{"formula": "CaCuSb2", "sg": "P4/nmm", "xc": "PBEsol", "volume [Å³ per atom]": 22.9}
{"formula": "RaBiO2Br", "sg": "C2/m", "xc": "r2SCAN+rVV10", "volume [Å³ per atom]": 24.0}
{"formula": "TiAl2Si", "sg": "I4/mmm", "xc": "r²SCAN", "volume [Å³ per atom]": 14.8}
{"formula": "Li2Be(CN2)2", "sg": "Ccce", "xc": "HSE06", "volume [Å³ per atom]": 11.0}
{"formula": "Li2IrSn", "sg": "F-43m", "xc": "r²SCAN", "volume [Å³ per atom]": 15.2}
{"formula": "natisite-type Na2TiGeO5", "xc": "r²SCAN", "volume [Å³ per atom]": 12.6, "lab value": "volume = 13.74 Å³/atom (diffraction)"}
{"formula": "Li2ScIO6", "sg": "R3", "xc": "r²SCAN", "volume [Å³ per atom]": 10.4}
{"formula": "2H epsilon-gallium(II) selenide", "xc": "r2SCAN+rVV10", "volume [Å³ per atom]": 24.6, "lab value": "volume = 24.14 Å³/atom (diffraction)"}
{"formula": "TiPd2", "sg": "Immm", "xc": "r²SCAN", "volume [Å³ per atom]": 15.2}
{"formula": "CsCdScSe3", "sg": "Cmcm", "xc": "r²SCAN", "volume [Å³ per atom]": 30.1}
{"formula": "NiTa2Te5", "sg": "Cmcm", "xc": "r2SCAN+rVV10", "volume [Å³ per atom]": 26.9}
{"formula": "K4Ge(P2S6)2", "sg": "C2/c", "xc": "r2SCAN+rVV10", "volume [Å³ per atom]": 25.3, "lab value": "volume = 25.91 Å³/atom (293 K, diffraction)"}
{"formula": "GaSnGeP", "sg": "R3m", "xc": "HSE06", "volume [Å³ per atom]": 24.6}
{"formula": "ZrHg3SiTe", "sg": "P4/nmm", "xc": "r²SCAN", "volume [Å³ per atom]": 25.0}
{"formula": "Pd2CuH2", "sg": "I4/mmm", "xc": "PBEsol", "volume [Å³ per atom]": 9.1}
{"formula": "indium monosulfide", "sg": "Pnma", "xc": "r²SCAN", "volume [Å³ per atom]": 26.9, "lab value": "InS (Pnnm): volume = 23.29 Å³/atom (diffraction)"}
{"formula": "PaZn2Al2", "sg": "I4/mmm", "xc": "r²SCAN", "volume [Å³ per atom]": 18.2}
{"formula": "AlTiO3I", "sg": "R-3", "xc": "r²SCAN", "volume [Å³ per atom]": 21.1}
{"formula": "SnBrF", "sg": "Cmce", "xc": "r2SCAN+rVV10", "volume [Å³ per atom]": 23.1}
{"formula": "CaBi2SnI4", "sg": "P-3m1", "xc": "r2SCAN+rVV10", "volume [Å³ per atom]": 39.9}
{"formula": "Cu3ScSe3", "sg": "R-3", "xc": "HSE06", "volume [Å³ per atom]": 18.8}
{"formula": "LiCrSe2", "sg": "P-3m1", "xc": "r²SCAN", "volume [Å³ per atom]": 18.5}
{"formula": "YGe2Br4F3", "sg": "P-6m2", "xc": "r2SCAN+rVV10", "volume [Å³ per atom]": 26.5}
{"formula": "copper diselenide", "sg": "R-3m", "xc": "r²SCAN", "volume [Å³ per atom]": 20.7, "lab value": "CuSe2 (Pnnm): volume = 19.43 Å³/atom (diffraction)"}
{"formula": "Ca2RhBN2", "sg": "P4/mmm", "xc": "r²SCAN", "volume [Å³ per atom]": 14.2}
{"formula": "YMgCBr", "sg": "P-3m1", "xc": "HSE06+D3", "volume [Å³ per atom]": 18.9}
{"formula": "CaPd3P", "sg": "Aea2", "xc": "r²SCAN", "volume [Å³ per atom]": 17.8}
{"formula": "CeNi2", "sg": "I4/mmm", "xc": "PBE", "volume [Å³ per atom]": 17.0, "lab value": "CeNi2 (Fd-3m): volume = 15.87 Å³/atom (diffraction)"}
{"formula": "In2SnI4", "sg": "Pbam", "xc": "r2SCAN+rVV10", "volume [Å³ per atom]": 40.9}
{"formula": "MoBeB4", "sg": "P-6m2", "xc": "r²SCAN", "volume [Å³ per atom]": 8.3}
{"formula": "LuTa2B6", "sg": "P6/mmm", "xc": "r²SCAN", "volume [Å³ per atom]": 9.6}
{"formula": "Cd7In2Te10", "sg": "C2", "xc": "r2SCAN+rVV10", "volume [Å³ per atom]": 34.8}